Simulation summary

compound & space group & case & measured & theory & remark & result \\
\hline
perovskite BiInO$_3$ & Pna2$_1$, orthorhombic & +1.5% biaxial strain parallel to (010), zero out-of-plane strain & - & HSE06 & - & calculated electronic band gap 4.25 eV \\
Ta5Rh & Cmmm & - & - & HSE06 & - & electronic density of states near the Fermi level (within about 0.2 eV) 0.577 states/eV per atom \\
PdSbSr & P-6m2, hexagonal & uniaxial strain ∥ [1-100]: +3%, transverse dimensions constant & - & rev-vdW-DF2 & doubtful & strain energy 8.712 meV/atom \\
ClCsHORb & P1, triclinic & (001) biaxial strain, ε = +0.75% & - & PBEsol & - & average volume per atom 26.5 A^3/atom \\
GeP$_2$Pb & I-42d, tetragonal & - & - & PET-OMAD-S (machine-learned potential) & doubtful: the cell is unstable against strain in DFT & elastic stiffness c11 104.2 GPa; elastic stiffness c12 63.14 GPa; elastic stiffness c13 37.66 GPa; elastic stiffness c33 31.46 GPa; elastic stiffness c44 12.12 GPa \\
Se$_5$Sn$_4$Sr & Immm, orthorhombic & uniaxial [010] strain of -2% & - & HISS & - & calculated electronic band gap 0.51 eV \\
Mg$_4$PdRh & P4/mmm, tetragonal & - & - & SCAN+rVV10 & - & calculated electronic band gap 0.00 eV \\
RuN2 & Pnnm & - & - & optB88-vdW & - & average volume per atom 9.2 A^3/atom \\
Mg5SSeTe3 & R3m & - & - & HISS & - & average volume per atom 29.6 A^3/atom \\
ordered AlP$_{0.5}$Sb$_{0.5}$ & Pmc2$_1$, orthorhombic & - & - & LDA & - & average volume per atom 24.1 A^3/atom \\
Ba$_2$O$_4$Si & Fddd, orthorhombic & - & Ba2O4Si (Pnma): volume 15.84 Å³/atom (diffraction) & AM05 & - & average volume per atom 17.4 A^3/atom \\
MoSeTe & Pm, monoclinic & - & - & HSE06+D3(BJ) & - & calculated electronic band gap 1.10 eV \\